First-principles data

Task: estimate the vdW-DF2 result for AgO3Ta [R3c, no. 161].
Answer: cell volume per atom 13.2 Å³ per atom
Experiment gives it a volume of 12.10 Å³/atom (diffraction).

Q: What does vdW-DF3-opt2 give for B33 ZrNi [Cmcm]?
A: The cell volume per atom is 16.4 Å³ per atom.
In the lab, it shows a volume of 16.65 Å³/atom (diffraction).

Task: estimate the PBE result for half-Heusler HfPdSn [F-43m, no. 216].
Answer: cell volume per atom 21.5 Å³ per atom
In experiments on it, the volume is 20.83 Å³/atom (diffraction).

Task: estimate the r2SCAN result for hcp Re.
Answer: cell volume per atom 14.7 Å³ per atom
Experimentally, it has a volume of 14.71 Å³/atom (diffraction).